CdZn3Hg2S5Se (Cm) / hybrid DFT (HSE06) / volume: 23 Å³ per atom
Ga6P3Sb2As (Cm) / hybrid DFT (HSE06) / volume: 23 Å³ per atom
AuIn2SbTe2 (I-4m2, no. 119) / DFT (PBEsol) / volume: 33 Å³ per atom
CuS (cupric sulfide) (P42/mmc, no. 131) / DFT (PBEsol) / volume: 17 Å³ per atom [measured: CuS (P63/mmc): volume = 17.01 Å³/atom (diffraction)]
Ga2BP3 (Cmc21, no. 36), under uniaxial strain of -1.5% in the [010] direction / MS0 / volume: 17 Å³ per atom
Mg2Hg5Te7 (R3m) / DFT (PBEsol) / volume: 34 Å³ per atom
sodium zinc aluminum telluride NaZn2AlTe4 (I-42m, no. 121) / DFT (PBEsol) / volume: 31 Å³ per atom
CsI (P63/mmc) / DFT (r2SCAN) / volume: 59 Å³ per atom [measured: CsI (Pm-3m): volume = 47.62 Å³/atom (diffraction)]
silver boride AgB (I4/mmm, no. 139) / hybrid DFT (HSE06) / volume: 14 Å³ per atom
Sr2Ca2Pb2P2BiSb (Cm, no. 8) / DFT (PBEsol) / volume: 31 Å³ per atom
Sr3AsP (Pmmn) / SCAN+rVV10 / volume: 32 Å³ per atom
Lu4PAsBiSb (P2/m, no. 10) / MACE-MPA-0 (machine-learned potential) / volume: 25 Å³ per atom
LaSc2Mg3 (P4/mmm) / PET-OMat-S (machine-learned potential) (remark: doubtful: it relaxed to a cell whose proportions differ from the given one's by over 8%) / volume: 26 Å³ per atom
Li3VO4 (trilithium vanadate) (C2/m, no. 12) / WC / volume: 8 Å³ per atom [measured: Li3VO4 (Pmn21): volume = 10.65 Å³/atom (diffraction)]
Ba2In2O5 (barium indium oxide) (Ima2, no. 46), under uniaxial strain of -1.2% in the [100] direction / PET-MAD-S 1.6 (machine-learned potential) / volume: 17 Å³ per atom [measured: unstrained Ba2In2O5 (Ima2): volume = 16.97 Å³/atom (diffraction)]
strontium zinc oxide Sr2ZnO3 (Pnma, no. 62), biaxially strained by +2% in the (100) plane / MACE-MPA-0 (machine-learned potential) / volume: 16 Å³ per atom
ordered Sr0.5Ca0.5Rh2Sn2 (Cmmm, no. 65) / optPBE-vdW / volume: 23 Å³ per atom
Zr2N2Te (P63/mmc, no. 194), biaxially strained by -1% in the (0001) plane / DFT (PBEsol) / volume: 16 Å³ per atom
W2CrMo3 (Amm2) / PET-OMat-S (machine-learned potential) / volume: 15 Å³ per atom
InGa2B2As5 (Imm2, no. 44) / PET-MAD-S 1.6 (machine-learned potential) / volume: 20 Å³ per atom
Tl4GeBi2S (I-42m, no. 121) / r2SCAN+D3(BJ)-ATM / volume: 35 Å³ per atom
SrLaAu2Sn2 intermetallic (C2/m, no. 12) / hybrid DFT (HSE06) / volume: 27 Å³ per atom
SrHfPt intermetallic (P4/nmm, no. 129) / MS0 / volume: 27 Å³ per atom
ZrPd3Au2 intermetallic (Cmmm, no. 65), biaxially strained by +1% in the (001) plane / DFT (r2SCAN) / volume: 17 Å³ per atom